Computed values

Formula & Symmetry & Method & Remark & Result & expt. \\
\hline
NaVSi2O6 & C2/c & SCAN & - & unit-cell edge length a 9.632 angstrom; b 8.684 angstrom; c 5.287 angstrom; angle β between lattice vectors a and c 106.65 deg & a = 9.634, b = 8.741, c = 5.296 Å (on the paper's own axes) \\
Al1 Be1 H1 O5 Si1 & P2₁/c, monoclinic & SCAN & - & bulk elastic modulus 160 GPa & bulk modulus 159 GPa (euclase, single crystal, isothermal, pressure derivative assumed 4, static compression) \\
C15 GdIr₂ & - & revPBE+D3 & - & unit-cell edge length a 7.499 angstrom & a = 7.55 Å (C15 Cu2Mg type) \\
YB6 & Pm-3m & r²SCAN & - & C33 480 GPa; C44 37.2 GPa; C66 37.2 GPa & - \\
Li2ZnSnSe4 & Pc & r2SCAN0 & - & formation energy -1.03 eV per atom & - \\
Co2Si & Pnma & optB88-vdW & - & volume per atom 10.7 A^3/atom & volume 10.89 Å³/atom (diffraction) \\
wurtzite AlN & P63mc & PBE+D3 & without LO-TO splitting & top zone-centre optical mode 722 cm⁻¹ & AlN (F-43m): highest zone-centre phonon 646 cm⁻¹ (film, infrared spectroscopic ellipsometry) \\
NaMgF3 & Pnma & BLYP & - & effective isotropic shear modulus μ 40.3 GPa; orientation-averaged Young's modulus 101 GPa; isotropic Poisson's ratio 0.248; C11 126 GPa; C12 39.0 GPa; C13 43.0 GPa & shear modulus 46.7 GPa (perovskite, 298 K, Voigt-Reuss-Hill average) \\
Ca1 Zn2 & Imma, orthorhombic & B3LYP & - & unit-cell edge length a 4.657 angstrom; b 7.483 angstrom; c 7.669 angstrom & a = 4.591, b = 7.337, c = 7.667 Å (on the paper's own axes) \\
α-MoSi₂ & - & PBEsol, at 300 K with vibrations, on the crystal relaxed again in that & - & volume per atom 13.4 A^3/atom & volume 13.42 Å³/atom (diffraction) \\
AuCu3-type YPt₃ & - & revPBE+D3 & - & volume per atom 16.6 A^3/atom & volume 16.84 Å³/atom (diffraction) \\
6H-perovskite Ba₃ZnSb₂O₉ & - & B3LYP & - & ε∞ 3.75 & - \\
Ba2 O15 P5 Rb1 & Pc, monoclinic & r²SCAN & - & formation energy -2.67 eV per atom & - \\
Sc5 Si3 & P6₃/mcm, hexagonal & optB86b-vdW & - & unit-cell edge length a 7.858 angstrom; c 5.783 angstrom & a = 7.861, c = 5.812 Å (cell quoted from ICSD entry 23932) \\
D022 TiAl₃ & - & LAK & - & unit-cell edge length a 3.837 angstrom; c 8.588 angstrom & a = 3.83, c = 8.57 Å (D022) \\
Cd1 Ge2 Na2 Se6 & Cc, monoclinic & vdW-DF2 & - & formation energy -0.61 eV per atom & - \\
Ba1 S2 Sn1 & P2₁/c, monoclinic & HSEsol & - & formation energy -1.45 eV per atom & - \\
NaClO3 & P213 & HSE06 & - & bulk elastic modulus 25 GPa & bulk modulus 25.6 GPa (single crystal, 298 K, from single-crystal elastic constants) \\
Cu & Fm-3m & r2SCANh & - & unit-cell edge length a 3.583 angstrom & a = 3.61 Å (cubic) \\
O1 Te1 Th1 & P4/nmm, tetragonal & MS2 & - & formation energy -2.68 eV per atom & - \\
Nb₂AlC MAX phase & - & LDA & - & formation energy -0.58 eV per atom & - \\
C40 CrSi₂ & - & rVV10 & - & formation energy -0.22 eV per atom & formation enthalpy -80 kJ/mol (298 K) \\
Li2SO4·H2O & P21 & r2SCANh & - & ε∞ 2.16 & - \\
TaMn₂ Laves phase & - & RPBE & in its own antiferromagnetic order & net magnetization 0.00 μB per atom & - \\
wurtz-stannite Cu₂CdSiS₄ & - & GGA-PBEsol & - & theoretical bandgap 1.07 eV & band gap 2.45 eV (orthorhombic) \\
C14 HfAl2 & P63/mmc & PET-MAD (a learned potential that was trained on r2SCAN), at its own relaxed structure and not DFT's & - & formation energy -0.51 eV per atom & - \\
cubic CdTe & - & r2SCAN, corrected for spin-orbit coupling & - & theoretical lowest direct bandgap 0.90 eV & band gap 1.45 eV (bulk) \\
K1 Sb1 Se2 & P1̄, triclinic & r²SCAN & - & unit-cell edge length a 6.537 angstrom; b 6.531 angstrom; c 12.518 angstrom; unit cell angle ∠(b, c) 98.61 deg; angle β between lattice vectors a and c 99.11 deg; γ 102.94 deg & - \\
CrB-type NbB & Cmcm, orthorhombic & MS2 & - & longitudinal sound velocity 8.57 km/s; transverse speed of sound 5.27 km/s; ΘD 770 K & Debye temperature 566 K (0 K) \\
O6 Rb1 Te2 Y1 & Pnma, orthorhombic & B3LYP & - & formation energy -2.00 eV per atom & - \\
EuSe2 & I4/mcm & r2SCANh & - & formation energy -1.59 eV per atom & - \\
B6 P1 & R3̄m, rhombohedral & r2SCAN+rVV10 & - & formation energy -0.33 eV per atom & formation enthalpy -129.7 kJ/mol, or -0.19204 eV/atom (298 K, from white phosphorus; uncertainty up to 25 kcal/mol; assumed Debye temperature used, vapour equilibrium) \\